rock-salt BaO (Fm-3m, cubic) | PET-MAD-S 1.6 (machine-learned potential) | V/N 21.3 Å^3/atom
antifluorite Li₂Te | SevenNet-l3i5 (machine-learned potential) | V/N 23.1 Å^3/atom [experiment: volume = 22.93 Å³/atom (diffraction)]
ordered Ga₀.₅Al₀.₅P (R3m, rhombohedral) | GFN1-xTB (tight binding) | V/N 21.9 Å^3/atom
Cd₂SiMoO₇ (Cm, monoclinic) | PBEsol | V/N 13.7 Å^3/atom
wurtzite CdS (P63mc), -1.6% biaxial strain in the (0001) plane | Stillinger-Weber (force field) | V/N 24.2 Å^3/atom [experiment: unstrained CdS (P63mc): volume = 25.12 Å³/atom (diffraction)]
hexagonal-diamond Ge | Tersoff (force field) | V/N 22.6 Å^3/atom [experiment: Ge (Fd-3m): volume = 22.63 Å³/atom (diffraction)]
pyrite-type MgTe₂ (Pa-3, cubic), (111) plane strained biaxially by -1.5% | MACE-MPA-0 (machine-learned potential) | V/N 29.4 Å^3/atom [experiment: unstrained MgTe2 (Pa-3): volume = 28.89 Å³/atom (diffraction)]
WCoCuAl (Pmm2, orthorhombic) | LDA | V/N 12.2 Å^3/atom
Ni2In-type MnNiGe, uniaxial strain ε = +3% along [1-100] | PBE | V/N 12.8 Å^3/atom
AgVF₆ (P4₂nm, tetragonal) | PBE+U | V/N 17.4 Å^3/atom
TaNbO5 (C2/m), -3.6% uniaxial strain along [010] | PBEsol | V/N 13.4 Å^3/atom
WTiV2O8 (C2/m), +4.5% uniaxial strain along [100] | PET-OMat-S (machine-learned potential) | V/N 11.3 Å^3/atom
Mg₇SiN₆ (Ibam, orthorhombic), (001) plane strained biaxially by +0.8% | PBE | V/N 11.7 Å^3/atom
Co₃Ni₃Cd₂C₂ (Pmmm, orthorhombic) | MACE-MPA-0 (machine-learned potential) | V/N 11.4 Å^3/atom
ordered Ge₀.₂Si₀.₈ (R-3m, rhombohedral) | PET-MAD-S 1.6 (machine-learned potential) | V/N 20.6 Å^3/atom
cubic perovskite AgMgF₃ | SevenNet-l3i5 (machine-learned potential) | V/N 12.7 Å^3/atom
MnFeTe₂ (P-3m1, trigonal), (0001) plane strained biaxially by +1% | PBEsol | V/N 18.9 Å^3/atom
TiW₄ (C2/m, monoclinic), uniaxial strain ε = -1.5% along [010] | PBE | V/N 16.0 Å^3/atom
CdPbS₂ (P3m1, trigonal) | PBE+D3(BJ) | V/N 30.4 Å^3/atom
PbSi₆C₇ (R3m, rhombohedral), (0001) plane strained biaxially by -1% | PET-MAD-S 1.6 (machine-learned potential) | V/N 11.2 Å^3/atom
Pd₃Cu₃Ge₂ (R-3m, rhombohedral), under an applied pressure of 4 GPa | r²SCAN | V/N 13.4 Å^3/atom
HfTa₄C₂N₃ (R3m, rhombohedral), under an applied pressure of 8 GPa | PBEsol | V/N 10.6 Å^3/atom
InAlPSb (Pmm2, orthorhombic), uniaxial strain ε = +0.75% along [100] | PBEsol | V/N 27.1 Å^3/atom
ordered Ga₀.₅Al₀.₅As (P3m1, trigonal) | PBE+D3(BJ) | V/N 23.0 Å^3/atom
HgPbO3 (R32), -2% biaxial strain in the (0001) plane | PBE | V/N 15.0 Å^3/atom
body-centered cubic K | PBE | V/N 73.7 Å^3/atom [experiment: volume = 71.77 Å³/atom (66 K, diffraction)]
tetragonal NaTaO₃ (P4/mbm, tetragonal) | PBE | V/N 12.3 Å^3/atom [experiment: NaTaO3 (Pnma): volume = 12.54 Å³/atom (diffraction)]
ordered Mg₀.₃₇₅Zn₀.₆₂₅O (P3m1, trigonal) | rigid-ion Morse (force field) | V/N 11.8 Å^3/atom
B3 BeSe | GFN1-xTB (tight binding) | V/N 17.0 Å^3/atom
CdI2-type FeBr₂, uniaxial strain ε = -2% along [11-20] | LDA | V/N 22.4 Å^3/atom [experiment: unstrained FeBr2 (P-3m1): volume = 25.63 Å³/atom (293 K, diffraction)]
GeSi₅ (Pmma, orthorhombic) | r²SCAN | V/N 20.5 Å^3/atom
Au2CuSn3 (C2/m), -2.4% biaxial strain in the (100) plane | BLYP | V/N 24.0 Å^3/atom